Calculated properties

When Al6P2AsSb3 (space group P3m1, no. 156) is calculated with PBEsol, the lowest optical phonon at the zone centre (negative if imaginary) is 35.45 cm⁻¹.

When VS2 (space group R-3m, no. 166) is calculated with r²SCAN+D3(BJ), the lowest optical phonon at the zone centre (negative if imaginary) is 145.0 cm⁻¹.

We ran PBEsol on ordered Mg0.4Cd0.4Zn0.2Te (space group I-4m2, no. 119) and found that its lowest optical phonon at the zone centre (negative if imaginary) is 29.43 cm⁻¹.

Measurements on Si2N2O (Cmc21) find a refractive index of 1.74 (at 589 nm, least principal value). We ran PBEsol on Si2N2O (space group Cmc21, no. 36) and found that its lowest optical phonon at the zone centre (negative if imaginary) is 177.9 cm⁻¹, its mean electronic relative permittivity is 3.405 and its long-wavelength refractive index (mean over directions) is 1.845.

When YTlSe2 (space group P63/mmc) (+2% biaxial strain in the (0001) plane) is calculated with PBEsol, the lowest optical phonon at the zone centre (negative if imaginary) is 35.09 cm⁻¹, the mean electronic relative permittivity is 8.379, the long-wavelength refractive index (mean over directions) is 2.895 and the birefringence (extraordinary less ordinary index) is 0.117.

When InTe-II ((111) in-plane biaxial strain of -1.2%) is calculated with HSE06, the lowest optical phonon at the zone centre (negative if imaginary) is 79.53 cm⁻¹.

We ran SevenNet-l3i5 (machine-learned potential) on Sc2HfN3 (space group I4/mmm, no. 139) and found that its lowest optical phonon at the zone centre (negative if imaginary) is 148.4 cm⁻¹.

We ran PET-OMat-S (machine-learned potential) on MgAgInTe3 (space group Cm, no. 8) and found that its lowest optical phonon at the zone centre (negative if imaginary) is 23.12 cm⁻¹.

We ran vdW-DF-cx on Cs3H2F (space group P-3m1, no. 164) and found that its lowest optical phonon at the zone centre (negative if imaginary) is 36.41 cm⁻¹.

We ran r²SCAN on HfTe (space group I41md, no. 109) ([110]–[001] shear strain: +4.5%) and found that its lowest optical phonon at the zone centre (negative if imaginary) is 93.08 cm⁻¹.

We ran r²SCAN+D3(BJ) on 4Hb-TaS2 (space group P63/mmc) (-1% biaxial strain in the (0001) plane) and found that its lowest optical phonon at the zone centre (negative if imaginary) is 19.47 cm⁻¹.

We ran PBEsol on ZrNi3Si2 (space group P6/mmm) and found that its lowest optical phonon at the zone centre (negative if imaginary) is 58.43 cm⁻¹.

We ran HSE06 on Sc2As (space group P4/nmm, no. 129) and found that its lowest optical phonon at the zone centre (negative if imaginary) is 125.2 cm⁻¹.

When ZrVB4 (space group Immm, no. 71) is calculated with PET-OMat-S (machine-learned potential), the lowest optical phonon at the zone centre (negative if imaginary) is 225.7 cm⁻¹.

When BaIn2TeSe3 (space group C2) (-1% biaxial strain in the (100) plane) is calculated with r²SCAN, the lowest optical phonon at the zone centre (negative if imaginary) is 32.98 cm⁻¹, the mean electronic relative permittivity is 6.153 and the long-wavelength refractive index (mean over directions) is 2.481.

We ran PET-OMat-S (machine-learned potential) on Ta3Mn (space group Cmmm, no. 65) and found that its lowest optical phonon at the zone centre (negative if imaginary) is 75.36 cm⁻¹.

We ran HISS+SOC on Cs3AuI2 (space group I4/mmm) and found that its lowest optical phonon at the zone centre (negative if imaginary) is 16.51 cm⁻¹.

When SrZnSi2N4 (space group I-4) is calculated with PET-MAD-S 1.6 (machine-learned potential), the lowest optical phonon at the zone centre (negative if imaginary) is 139.4 cm⁻¹.

We ran r²SCAN+D3(BJ)-ATM on Si2CN4 (space group Aea2, no. 41) ([001]–[100] shear strain: +1.5%) and found that its lowest optical phonon at the zone centre (negative if imaginary) is 96.06 cm⁻¹, its mean electronic relative permittivity is 3.349 and its long-wavelength refractive index (mean over directions) is 1.830.

We ran PET-OMat-S (machine-learned potential) on CaAuGaAl2 (space group I4mm, no. 107) and found that its lowest optical phonon at the zone centre (negative if imaginary) is 89.56 cm⁻¹.

We ran r²SCAN on Hf4NbVC6 (space group C2/m, no. 12) and found that its lowest optical phonon at the zone centre (negative if imaginary) is 102.7 cm⁻¹.

We ran HSE06+D3 on H2HgF4 (space group C2/m, no. 12) and found that its lowest optical phonon at the zone centre (negative if imaginary) is 81.81 cm⁻¹.

When InGa3As3P (space group Pm) is calculated with r²SCAN, the lowest optical phonon at the zone centre (negative if imaginary) is 56.38 cm⁻¹.

When LaH2I (space group P-3m1, no. 164) ([11-20]–[0001] shear strain: +1.8%) is calculated with HSE06+D3, the lowest optical phonon at the zone centre (negative if imaginary) is 33.43 cm⁻¹.